DFT results

When RuAl2 (space group Fddd) is calculated with N12-SX, the calculated band gap is 0.8 eV. In experiments on it, the band gap is 0.3 eV (polycrystal, 95% dense, Arrhenius fit of resistivity above 500 K).
When CuAs (space group P-3m1, no. 164) is calculated with HSE12s, the calculated band gap is 0.0 eV.
We ran HSE06 on lutetium oxyselenide (space group P-3m1, no. 164) and found that its calculated band gap is 3.0 eV.
We ran HSE06 on GaInCdSe₂Te₂ (space group C2, no. 5) (+1.2% uniaxial strain along [001]) and found that its calculated band gap is 1.8 eV.
When PbGe₃Si (space group Imm2, no. 44) (on the lattice of SnGe3Si) is calculated with HSE06, the calculated band gap is 0.0 eV.
We ran M06 on ZrAs₂O₆F₂ (space group P-3m1, no. 164) and found that its calculated band gap is 6.7 eV.
When ordered InSe₀.₇₅S₀.₂₅ (space group R3m, no. 160) is calculated with r2SCAN+D3(BJ)-ATM, the calculated band gap is 0.9 eV.
We ran HSE06+D3(BJ) on PtS2 (space group R-3m) (-2.4% biaxial strain in the (0001) plane) and found that its calculated band gap is 1.5 eV. Experiment gives unstrained PtS2 (P-3m1) a band gap of 0.95 eV (layer-type structure).
We ran PBEsol on BiNaK₂ (space group P6₃/mmc, no. 194) and found that its calculated band gap is 0.0 eV.
When Ni2Ga2Al (space group P-3m1) (+1% biaxial strain in the (0001) plane) is calculated with HSE06, the calculated band gap is 0.0 eV.
When Hg₅SSe₃Te (space group R3m, no. 160) is calculated with B1WC, the calculated band gap is 0.0 eV.
We ran HSE06 on bixbyite indium oxide (+1.5% biaxial strain in the (111) plane) and found that its calculated band gap is 2.5 eV. Experimentally, unstrained In2O3 (bixbyite, Ia-3) has a band gap of 2.9 eV (direct).
When ZnLi₂GeTe₄ (space group I-4, no. 82) is calculated with HISS, the calculated band gap is 2.1 eV.
We ran r2SCAN on YV2Sn2 (space group I4/mmm) and found that its calculated band gap is 0.0 eV.
When Ta₂YScO₈ (space group P2, no. 3) is calculated with HSE06, the calculated band gap is 5.9 eV.
When SnLaZn (space group P4/nmm, no. 129) is calculated with rSCAN, the calculated band gap is 0.0 eV.